When TaON (P21/c) is measured, the band gap is 2.4 eV (powder, diffuse reflectance). Within B3LYP, baddeleyite-type tantalum oxynitride is found to have a calculated band gap of 3.56 eV.

hexagonal GeSb2S7 (space group P63cm) was studied in r²SCAN+rVV10, where its calculated band gap equals 0.93 eV.

As measured, LiInTe2 (tetragonal, I-42d) has a band gap of 1.5 eV (direct). Within hybrid DFT (HSE06), tetragonal lithium indium telluride (space group P-4m2) is found to have a calculated band gap of 1.69 eV.

orthorhombic MnCuTeO5F (space group Pna21) was studied in hybrid DFT (HSE06), where its calculated band gap equals 2.56 eV.

Within hybrid DFT (HSE06), orthorhombic CoK2O3 (space group Cmcm) is found to have a calculated band gap of 3.10 eV.

Within hybrid DFT (HSE06), hexagonal W2Fe4MgBa5KRbO19 (space group P63mc) is found to have a calculated band gap of 3.73 eV.

triclinic WSbO5 (space group P1) was studied in r²SCAN+rVV10, where its calculated band gap equals 2.13 eV.

rhombohedral In2N (space group R3m) was studied in DFT (r2SCAN), where its calculated band gap equals 0.00 eV.